DFT results

Within DFT (LDA), Mg3HfTi2Ag6 (Cmmm) is found to have a magnetic moment of 0.02 μB/atom. Within r2SCAN-L, NbInF3 (Pm-3m) is found to have an E$_{f}$ of -1.81 eV/atom. monoclinic As$_{4}$Se$_{2}$S$_{3}$ (No. 15) was studied in HSE06+D3(BJ) (remark: doubtful), where its extinction coefficient κ (λ = 589 nm) equals 0.189. Within rev-vdW-DF2, trigonal HfW$_{2}$S$_{8}$ (No. 164) is found to have a mean atomic volume of 25.1 Å^3/atom. Y2PdMn3Sn4 (P-4m2) was studied in DFT-HSE06, where its density of electronic states g(E) within roughly 0.2 eV on either side of the Fermi level equals 0.337 states/eV per atom, its spin polarization near the Fermi level equals -37.03 % and its largest atomic spin magnetic moment equals 4.491 Bohr magnetons. Within DFT-PBEsol, orthorhombic K$_{4}$Li$_{2}$AlGaP$_{4}$ (No. 23) (+1.5% biaxial strain in the (001) plane) is found to have a harmonic mean of the directional hole effective masses of 1.529 m₀, an elastic strain energy of 1.876 meV per atom and a ⟨σ$_{∥}$⟩ (tension positive) of 0.916 GPa. Mn<sub>2</sub>YO<sub>6</sub> (#162) was studied in DFT-r2SCAN, where its density of electronic states g(E) within roughly 0.2 eV on either side of the Fermi level equals 0.515 states/eV per atom, its spin polarization near the Fermi level equals 100 % and its largest atomic spin magnetic moment equals 2.619 Bohr magnetons. Within DFT-r2SCAN, tetragonal Al$_{4}$SnSb$_{2}$Se (No. 121) (on the lattice of Ga4SnSb2Se) is found to have a harmonic mean of the directional hole effective masses of 0.294 m₀, a shear modulus (VRH average) of 30.75 GPa, an E$_{Hill}$ of 78.06 GPa, a C11 of 84.17 GPa and a C12 of 43.82 GPa. Within MACE-MPA-0 (machine-learned potential), NiF3 (Pm-3m) is found to have a K$_{0}$ of 50 GPa. orthorhombic Ga$_{2}$BiSb (No. 25) was studied in DFT-HSE06 (remark: doubtful: it includes the strain energy of another functional's geometry), where its energy difference ΔE with respect to the P$\bar{4}$m2 arrangement having 17% dissimilar-atom pairs equals 0.368 meV per atom. Within GW (G₀W₀@HSE06), orthorhombic PN$_{2}$F$_{5}$ (No. 71) is found to have a calculated smallest direct gap of 13.29 eV. monoclinic C$_{14}$H$_{10}$N$_{2}$ (No. 14) (at 0.5 GPa) was studied in r2SCAN+D3(BJ) (remark: doubtful: the cell may not be fully relaxed; without LO-TO splitting), where its top zone-centre optical mode equals 3575 1/cm. RbMg4Sb3 (P4/mmm) (+0.5% uniaxial strain along [001]) was studied in DFT-HSE06, where its electron band mass equals 0.36 m₀. monoclinic Pd$_{2}$CuSn$_{4}$ (No. 12) was studied in WC, where its density of electronic states g(E) within roughly 0.2 eV on either side of the Fermi level equals 0.337 states/eV per atom. Within PET-OMat-S (machine-learned potential), antifluorite potassium hexabromoiridate(IV) (remark: without LO-TO splitting) is found to have a top zone-centre optical mode of 217 1/cm. In the lab, K2IrBr6 (Fm-3m) shows a highest zone-centre phonon of 233 cm⁻¹ (295 K, infrared spectroscopy). Within DFT-PBEsol, rhombohedral Tl$_{4}$MnSnF$_{12}$ (No. 166) (+0.5% biaxial strain in the (0001) plane) (remark: doubtful) is found to have an electron band mass of 7.90 m₀.